First-principles data

NbO (Pm-3m) was studied in r2SCAN, from the optical spectrum, where its intraband plasma energy ħω_p equals 5.37 eV.

Dy2Ni12As7 (P-6) was studied in DFT (r2SCAN), where its transport spin polarisation P_t (negative for minority spin) equals 0.00 %, its ω_p,min over all directions equals 1.30 eV, its plasma frequency maximized over polarization directions equals 2.84 eV, its ρλ equals 28.0 10⁻¹⁶ Ω m², its ρ × λ (best axis) equals 14.7 10⁻¹⁶ Ω m² and its ρλ figure of merit along the least favorable axis equals 51.4 10⁻¹⁶ Ω m².

Within DFT (r2SCAN), ilmenite-type BiNaO3 is found to have a D_calc of 6.49 g/cc, a decomposition energy (negative if stable) of -20 meV per atom and a cohesive energy of the solid of 3.65 eV per atom. Measurements on it find a density of 6.5 g/cm³ (given as relative density).

Within r2SCAN+rVV10, GaRhTa (P6_3/mmc, hexagonal) is found to have a magnetic moment per atom of 0.00 Bohr magnetons per atom.

Within DFT (r2SCAN), Ti3ZnO (Cmcm) is found to have a D_calc of 5.58 g/cc, a decomposition energy (negative if stable) of 0 meV per atom, a cohesive energy of the solid of 4.98 eV per atom and a density of states at the Fermi energy of 0.62 per eV per atom.

CuGaTeS (I212121) (temperature: 300) was studied in DFT (r2SCAN), where its lattice thermal conductivity along the most conductive direction at room temperature (BTE, r2SCAN) equals 5.75 W/m-K, its isotopically pure average lattice thermal conductivity at room temperature (r2SCAN, BTE) equals 5.54 W/m-K, its relative weight of four-phonon processes in the scattering of heat-conducting phonons at room temperature (r2SCAN Boltzmann transport) equals 12.8 %, its Λ_50 at room temperature (phonon BTE, r2SCAN) equals 106.1 nm, its lattice thermal conductivity κ_a at room temperature from r2SCAN BTE calculations equals 5.75 W/m-K and its κ_lat,b (300 K, BTE, r2SCAN) equals 5.39 W/m-K.

Within r2SCAN+rVV10, thorianite (ThO2) is found to have a bulk elastic modulus of 205 GPa. Measurements on it find a bulk modulus of 196 GPa (fluorite, 298 K).

Within DFT (r2SCAN), Sn2GaPd8 (1 1 3) (P4/mmm, tetragonal) is found to have an E_vac − E_F of 4.67 eV.

Within r2SCAN+rVV10, LiSiBO4 (I-4) is found to have an average volume per atom of 9.3 A^3/atom. As measured, it has a volume of 9.29 Å³/atom (diffraction).

Ni2ScGe (Fm-3m, cubic) (spin-orbit: if heavy) was studied in phonons alone in r2SCAN, at 300 K, where its phonon-limited electrical resistivity at room temperature equals 97.61 uOhm cm and its electron λ_mfp (300 K, r2SCAN, any SOC correction applied) equals 1.5 nm.

Ge2Se3 (R-3m, rhombohedral) was studied in r2SCAN+D4, where its relative weight of four-phonon processes in the scattering of heat-conducting phonons at room temperature (r2SCAN Boltzmann transport) equals 6.0 % and its Λ_50 at room temperature (phonon BTE, r2SCAN) equals 9.1 nm.

Within r2SCAN+rVV10, AuSb (Fm-3m, cubic) is found to have a magnetic moment per atom of 0.00 Bohr magnetons per atom.